Calculated properties

We ran r2SCAN on La16VSi11 in P-4 and found that its volume per atom is 29.2 Å3/atom.
We ran r2SCAN+rVV10 on Ti5Te4 in I4/m (no spin) and found that its volume per atom is 21.3 Å3/atom. Experiment gives Ti5Te4 (I4/m) a volume of 21.65 Å³/atom (diffraction).
We ran HSE06 on LuInO3 in Ibca and found that its volume per atom is 13.6 Å3/atom.
We ran r2SCANh on Zn4ZrTi5O16 in Cm and found that its volume per atom is 11.1 Å3/atom.
When Ge3Se4 in C2/m is calculated with r2SCAN+rVV10, the volume per atom is 22.6 Å3/atom.
We ran r2SCAN on Y2Rh12Si7 in P-3 and found that its volume per atom is 14.8 Å3/atom.
We ran PBEsol on MnP-type palladium monogermanide in Pnma and found that its volume per atom is 15.8 Å3/atom. When it is measured, the volume is 15.75 Å³/atom (diffraction).
We ran r2SCAN+rVV10 on Ga4GeSb2Se in I-42m and found that its volume per atom is 26.0 Å3/atom.
We ran r2SCAN+rVV10 on OsPtSb6 in C2/m and found that its volume per atom is 25.5 Å3/atom.
We ran HSE06 on Cd15MnO16 in Im-3m and found that its volume per atom is 12.9 Å3/atom.
When Hg3In2Te6 in C2 is calculated with r2SCAN+rVV10, the volume per atom is 34.7 Å3/atom.
We ran r2SCAN on CaZrSb in P4/nmm and found that its volume per atom is 26.8 Å3/atom.
We ran r2SCAN on tantalum(IV) oxide in P2_1/c and found that its volume per atom is 11.7 Å3/atom. Experiment gives TaO2 (I41/a) a volume of 11.31 Å³/atom (diffraction).
When MgIn7Si4F24 in P-43m is calculated with r2SCAN, the volume per atom is 16.5 Å3/atom.
We ran r2SCAN on erbium orthotantalate in P2/c and found that its volume per atom is 12.0 Å3/atom. Experiment gives it a volume of 12.17 Å³/atom (diffraction).
When In36RhTe17Se18 in P3m1 is calculated with r2SCAN+rVV10, the volume per atom is 31.7 Å3/atom.